ScInSe<sub>2</sub> [R3m, No. 160], p-type conduction by HSE06 + spin-orbit coupling => thermopower S with 1e+18 carriers/cm³ at 600 K 199 μV K⁻¹, thermopower S with 1e+19 carriers/cm³ at 600 K 218 μV K⁻¹, thermopower S with 1e+20 carriers/cm³ at 600 K 76 μV K⁻¹
BiCuO3 [Pnma] by DFT-r2SCAN => vib. free energy (50 K) 62 meV/atom, vib. free energy (100 K) 59 meV/atom, vib. free energy (200 K) 47 meV/atom, vib. free energy (298 K) 28 meV/atom, vib. free energy (600 K) -69 meV/atom, vib. free energy (1000 K) -253 meV/atom
KLi<sub>3</sub>B<sub>4</sub>O<sub>8</sub> [R-3, No. 148] by DFT-r2SCAN => hull distance 0.0 meV/atom, cohesive energy per atom 5.86 eV per atom, volumetric mass density 2.39 g/cm³
DyNiGe [Pnma, No. 62] by DFT-r2SCAN => unscreened plasma frequency 3.6 eV, square root of the mean-square Fermi velocity 0.39 ×10⁶ m/s, total DOS at the Fermi level (both spins) 0.56 per eV per atom, dimensionless electron–phonon coupling (EPC) strength λ 0.47, λ<sub>tr</sub> 0.48, λ<sub>tr</sub>-weighted median phonon energy 13 meV
rhombohedral LiNO3 [R-3c], hole transport by HSE06 + spin-orbit coupling => thermopower S with 1e+18 carriers/cm³ at 900 K 912 μV K⁻¹, thermopower S with 1e+19 carriers/cm³ at 900 K 714 μV K⁻¹, thermopower S with 1e+20 carriers/cm³ at 900 K 515 μV K⁻¹, thermopower S with 1e+21 carriers/cm³ at 900 K 316 μV K⁻¹
α-lithium aluminum hexahydride by DFT-r2SCAN => V/N 9 Å³ per atom [observed: volume = 8.94 Å³/atom (diffraction)]
Sr<sub>2</sub>CuSi<sub>2</sub>O<sub>7</sub> [P-42<sub>1</sub>m, No. 113] by DFT-r2SCAN => highest phonon frequency ω<sub>max</sub> 1064 cm⁻¹, ω<sub>LO</sub>,max at Γ 1064 cm⁻¹, mean phonon frequency 406 cm⁻¹, first-moment Debye temperature 779 K, largest phonon DOS gap 173 cm⁻¹, ZPE 75.5 meV/atom
Zr<sub>2</sub>TeS<sub>3</sub> [C2/m, No. 12], at a temperature of 600 K by r2SCAN+rVV10 => median free path ℓ of the phonons that carry heat 27 nm, median group velocity of heat-carrying phonons 2.6 km s⁻¹, median τ of heat-carrying phonons 11 ps
CsCoCl<sub>3</sub> (cesium cobalt trichloride) [P6<sub>3</sub>/mmc, No. 194] by r2SCAN+U+rVV10 => total magnetic moment per atom 0.0 μ_B/atom
YTa7O19 [P-6c2] by DFT-r2SCAN => thermal pressure coefficient along the a axis at 300 K 4.3 MPa/K, thermal pressure coefficient along the b axis at 300 K 4.3 MPa/K, thermal pressure coefficient along the c axis at 300 K 1.9 MPa/K
α-zinc pyrovanadate [C2/c, No. 15] by DFT-r2SCAN => highest phonon frequency ω<sub>max</sub> 997 cm⁻¹, ω<sub>LO</sub>,max at Γ 997 cm⁻¹, mean phonon frequency 383 cm⁻¹, first-moment Debye temperature 734 K, largest phonon DOS gap 144 cm⁻¹, ZPE 71.1 meV/atom
ZnAlCrS<sub>4</sub> [Imma, No. 74] by DFT-r2SCAN => formation energy -1.1 eV per atom
RuBr<sub>3</sub> (ruthenium(III) bromide) [Pmmn, No. 59] by HSE06 + spin-orbit coupling => intrinsic Seebeck coefficient at 600 K -589 μV K⁻¹, intrinsic Seebeck coefficient at 900 K -407 μV K⁻¹
AgAlSnSe4 [I-4], electrons by HSE06 + spin-orbit coupling => peak relaxation-time-normalized power factor at 300 K 4.9 ×10¹⁰ W/(m K² s), peak relaxation-time-normalized power factor at 600 K 14 ×10¹⁰ W/(m K² s), peak relaxation-time-normalized power factor at 900 K 20 ×10¹⁰ W/(m K² s)
AgHgPS<sub>4</sub> [Pc, No. 7] by DFT-r2SCAN => largest linear electro-optic coefficient 8.00 pm/V, maximum electro-optic figure of merit n³r 141 pm/V, maximum electro-optic figure of merit n³r/ε (ε along the field) 11.0 pm/V
NiTi<sub>2</sub>(PO<sub>4</sub>)<sub>3</sub> [R-3c, No. 167] by r2SCAN+U (remark: has imaginary modes; may be too low, without LO-TO splitting) => highest phonon frequency ω<sub>max</sub> 1080 cm⁻¹